* Ba$_2$CaBiO$_6$ in R$\bar{3}$, rhombohedral, neutral Ba vacancy ($\mathrm{V_{Ba}}$), 30-atom supercell, elemental reference states: WC (remark: doubtful: it includes the strain energy of another functional's geometry) ΔE$_f$ 10.1 eV
* orthorhombic perovskite YGaO$_3$, C-on-O substitution ($\mathrm{C_{O}}$) (4-fold site), site fraction 1/24: MACE-MPA-0 (machine-learned potential) ΔE$_{sub}$ 7.8 eV
* ZrSe$_2$ (zirconium(IV) selenide) in P$\bar{6}$m2, hexagonal, 2D sheet, number of layers: 5: HSE06+D3 computed VBM–CBM gap 0.6 eV [experiment: ZrSe2 (P-3m1): band gap 1.1 eV (film, doped, 1 layer, 300 K, ARPES)]
* Sr$_2$IrGaO$_6$ in C2/m, monoclinic: r²SCAN computed VBM–CBM gap 0.0 eV
* InTeS$_2$ (11$\bar{2}$0) in R$\bar{3}$m, rhombohedral, 7.5 Å thick layer: r2SCAN+D3(BJ)-ATM E$_{vac}$ − E$_F$ 4.6 eV
* Y3HfNi8 in R3m: r²SCAN electronic DOS in a window of about ±0.4 eV centered on the Fermi energy 0.650 states/eV per atom
* SnGeSi$_{14}$ in I$\bar{4}$m2, tetragonal, neutral Si vacancy ($\mathrm{V_{Si}}$) (next to 4 Si), 32-atom supercell, elemental reference states: SG4 ΔE$_f$ 3.1 eV
* NaLiBe2P2 in P-3m1: GGA-PBEsol lowest zone-centre optic mode frequency (negative when imaginary) 115.2 cm-1, ⟨ε$_∞$⟩ 8.790, directionally averaged long-wavelength refractive index 2.965
* IrSn$_2$ in Fm$\bar{3}$m, cubic, Li-on-Sn substitution ($\mathrm{Li_{Sn}}$), site fraction 1/16: GGA-PBEsol electronic DOS in a window of about ±0.4 eV centered on the Fermi energy 0.497 states/eV per atom
* BaAgAl$_2$ in C2/m, monoclinic: HSE atomic volume 27 Å3/atom
* orthorhombic SiS2 in Ibam: M06-SX computed largest spacing between adjacent energy levels near the Fermi level 4.464 eV, computed occupied-unoccupied gap 4.464 eV
* RhPt3 in P4/mmm, (110) surface, 5.8 Å film: GGA-PBEsol electronic DOS in a window of about ±0.2 eV centered on the Fermi energy 1.867 states/eV per atom